Calculated properties

At the HSE06 hybrid DFT level, orthorhombic Cu1 Ga1 S1 Se1 in Pmm2, orthorhombic shows a ΔH$_f$ of -0.66 eV/atom. According to r2SCAN meta-GGA, CaSiF6 in R-3m has a ΔH$_f$ of -3.73 eV/atom. In the lab, CaSiF6 (tetragonal) shows a formation enthalpy of -2824 kJ/mol (298.15 K). According to r²SCAN+rVV10, Li2TeCl6 in Pnnm has a ΔH$_f$ of -1.36 eV/atom. According to r2SCAN meta-GGA, K2SnF6 in P42/mnm has a ΔH$_f$ of -2.97 eV/atom. At the DFT (PBEsol) level, NaHg2 in P6/mmm shows a ΔH$_f$ of -0.27 eV/atom. In the lab, it shows a formation enthalpy of -75 kJ/mol. At the r²SCAN+rVV10 level, hexagonal Ac1 Br4 F2 La1 in P-6m2, hexagonal shows a ΔH$_f$ of -3.09 eV/atom. At the r²SCAN+rVV10 level, rhombohedral Li4 Sb2 Zn1 in R3m, rhombohedral shows a ΔH$_f$ of -0.59 eV/atom. According to r2SCAN meta-GGA, tetragonal Ga5 Sc2 Sn1 in P4/mmm, tetragonal has a ΔH$_f$ of -0.43 eV/atom. At the vdW-DF-cx level, cubic Ga1 Ir1 Mo1 in F-43m, cubic shows a ΔH$_f$ of -0.17 eV/atom. At the r2SCAN meta-GGA level, CaPt2Si in P6222 shows a ΔH$_f$ of -1.07 eV/atom. According to r2SCAN meta-GGA, orthorhombic As1 Ga1 Rh2 in Pmc2$_1$, orthorhombic has a ΔH$_f$ of -0.58 eV/atom. At the DFT (PBEsol) level, orthorhombic H3 Ir1 Mg1 in Cmcm, orthorhombic shows a ΔH$_f$ of -0.27 eV/atom. At the rev-vdW-DF2 level, NbSiSb in P4/nmm shows a ΔH$_f$ of -0.43 eV/atom. At the DFT (PBEsol) level, hexagonal titanium phosphide in P6$_3$/mmc, hexagonal shows a ΔH$_f$ of -1.22 eV/atom. Experiment gives TiP (hexagonal, P63/mmc) a formation enthalpy of -283 kJ/mol (298 K). According to r2SCAN meta-GGA, monoclinic Ag1 Au1 Bi1 Pb3 in C2, monoclinic has a ΔH$_f$ of -0.01 eV/atom. At the r2SCAN meta-GGA level, cubic In1 Li1 Rh2 in Fm-3m, cubic shows a ΔH$_f$ of -0.34 eV/atom. At the r2SCAN meta-GGA level, orthorhombic Mg1 Nb2 O4 in Imm2, orthorhombic shows a ΔH$_f$ of -2.74 eV/atom. At the DFT (PBEsol) level, SrBiI in P4/nmm shows a ΔH$_f$ of -1.20 eV/atom. At the r²SCAN+rVV10 level, rhombohedral F1 Ge1 I3 in R3m, rhombohedral shows a ΔH$_f$ of -0.84 eV/atom. At the r²SCAN+rVV10 level, Cu2Ga2Te3S in Pc shows a ΔH$_f$ of -0.39 eV/atom. At the r2SCAN meta-GGA level, orthorhombic Nb1 O6 Ti1 Y1 in P2$_1$2$_1$2$_1$, orthorhombic shows a ΔH$_f$ of -3.40 eV/atom. According to r²SCAN+rVV10, rhombohedral As2 Au3 Cs1 Rb2 in R-3m, rhombohedral has a ΔH$_f$ of -0.58 eV/atom. At the r2SCAN meta-GGA level, PtSn4-type IrSn$_4$ shows a ΔH$_f$ of -0.15 eV/atom. According to r²SCAN+rVV10, cubic magnesium bromide in Fd-3m, cubic has a ΔH$_f$ of -1.71 eV/atom. Measurements on MgBr2 (P-3m1) find a formation enthalpy of -1.811 eV/atom (powder, 298 K, solution calorimetry).